{"formula": "Cd₂Zr₃O₈", "sg": "C2/m", "xc": "HSE06 hybrid DFT", "cell volume per atom [Å³/atom]": 14.2}
{"formula": "Mg₂Si", "sg": "Fm-3m", "case": "-1.2% uniaxial strain along [001]", "xc": "PET-OMAD-S (machine-learned potential)", "cell volume per atom [Å³/atom]": 20.9, "observed": "unstrained Mg2Si (Fm-3m): volume 21.22 Å³/atom (diffraction)"}
{"formula": "CsPtH₂", "sg": "Cmcm", "xc": "DFT (PBEsol)", "cell volume per atom [Å³/atom]": 21.6}
{"formula": "Mg₃Cd₃Pt₄Au₂", "sg": "I4/mmm", "xc": "HSE06 hybrid DFT", "cell volume per atom [Å³/atom]": 17.0}
{"formula": "PbF₄", "sg": "I4/mmm", "case": "+1.5% biaxial strain in the (001) plane", "xc": "rev-vdW-DF2", "cell volume per atom [Å³/atom]": 15.4, "observed": "unstrained PbF4 (I4/mmm): volume 14.48 Å³/atom (diffraction)"}
{"formula": "BaSrPb₄Te₆", "sg": "C2/m", "xc": "r2SCAN meta-GGA", "cell volume per atom [Å³/atom]": 37.0}
{"formula": "CaBiBO4", "sg": "C2/m", "xc": "DFT (PBEsol)", "cell volume per atom [Å³/atom]": 13.1}
{"formula": "YZr₂Rh₃", "sg": "P4/mmm", "xc": "DFT (PBEsol)", "cell volume per atom [Å³/atom]": 18.0}
{"formula": "ordered Mg₀.₇₅Hg₀.₂₅Te", "sg": "P-43m", "xc": "r2SCAN meta-GGA", "cell volume per atom [Å³/atom]": 34.2}
{"formula": "Cu₂SiS₂Te", "sg": "Imm2", "case": "at 8 GPa", "xc": "DFT (PBEsol)", "cell volume per atom [Å³/atom]": 18.1}
{"formula": "MgScInZn", "sg": "Pmmm", "xc": "r2SCAN meta-GGA", "cell volume per atom [Å³/atom]": 20.0}
{"formula": "Na₂Ag₂Br₃I", "sg": "P4/mmm", "xc": "r2SCAN meta-GGA", "cell volume per atom [Å³/atom]": 26.6}
{"formula": "GeO₂", "sg": "Pnma", "xc": "PET-OMat-S (machine-learned potential)", "cell volume per atom [Å³/atom]": 13.1, "observed": "GeO2 (P42/mnm): volume 9.26 Å³/atom (diffraction)"}
{"formula": "Zr6SeS3", "sg": "Amm2", "xc": "HSE06+D3(BJ)", "cell volume per atom [Å³/atom]": 18.7}
{"formula": "KInC₂O₆", "sg": "R-3", "xc": "r2SCAN meta-GGA", "cell volume per atom [Å³/atom]": 13.2}
{"formula": "ordered Mg₀.₅Zn₀.₅O", "sg": "P-6m2", "case": "+2.4% uniaxial strain along [1-100]", "xc": "DFT-LDA", "cell volume per atom [Å³/atom]": 10.8}
{"formula": "Sc₂Te", "sg": "I4/mmm", "case": "-3% biaxial strain in the (001) plane", "xc": "HSE06 hybrid DFT", "cell volume per atom [Å³/atom]": 21.6}
{"formula": "Li2PbGeSeS3", "sg": "Cm", "xc": "DFT (PBEsol)", "cell volume per atom [Å³/atom]": 21.0}
{"formula": "Ce₂Zn₂Al₄SiGe", "sg": "Amm2", "xc": "PET-OMat-S (machine-learned potential)", "cell volume per atom [Å³/atom]": 19.2}
{"formula": "BaCaIrAgN", "sg": "Imma", "case": "+0.5% biaxial strain in the (001) plane", "xc": "BEEF-vdW", "cell volume per atom [Å³/atom]": 23.5}
{"formula": "BaSrCuZn", "sg": "R3m", "xc": "DFT-LDA", "cell volume per atom [Å³/atom]": 31.2}
{"formula": "ScZrSiGeAs₂", "sg": "Pmm2", "xc": "HSE06 hybrid DFT", "cell volume per atom [Å³/atom]": 18.5}
{"formula": "MgCoGe", "sg": "P4/nmm", "case": "+1.5% biaxial strain in the (001) plane", "xc": "PET-OMAD-S (machine-learned potential)", "cell volume per atom [Å³/atom]": 15.3}
{"formula": "AuZn₅", "sg": "P-62m", "case": "at 5 GPa", "xc": "DFT (PBEsol)", "cell volume per atom [Å³/atom]": 13.7}
{"formula": "Sr₂CdAsSb", "sg": "Cmc2₁", "xc": "PET-OMat-S (machine-learned potential)", "cell volume per atom [Å³/atom]": 32.1}
{"formula": "BaGeAs₂O₈", "sg": "C2/m", "xc": "vdW-DF-cx", "cell volume per atom [Å³/atom]": 14.0}
{"formula": "RbAg₃Te₂", "sg": "P-3m1", "case": "+0.8% biaxial strain in the (0001) plane", "xc": "rMS-RPBEl", "cell volume per atom [Å³/atom]": 41.1, "observed": "unstrained RbAg3Te2 (C2/m): volume 28.47 Å³/atom (diffraction)"}
{"formula": "In₄GaP₂Sb₃", "sg": "R3m", "case": "+2% biaxial strain in the (0001) plane", "xc": "TM", "cell volume per atom [Å³/atom]": 30.2}
{"formula": "MgCd2S3", "sg": "P-3m1", "xc": "r2SCAN+D3(BJ)", "cell volume per atom [Å³/atom]": 19.1}
{"formula": "AlGa3O6", "sg": "Cm", "xc": "DFT (PBEsol)", "cell volume per atom [Å³/atom]": 10.3}
{"formula": "NaLiO", "sg": "Cmmm", "xc": "r2SCAN+rVV10", "cell volume per atom [Å³/atom]": 12.4}
{"formula": "ZrTiAs₂O", "sg": "C2/m", "xc": "r2SCAN meta-GGA", "cell volume per atom [Å³/atom]": 18.5}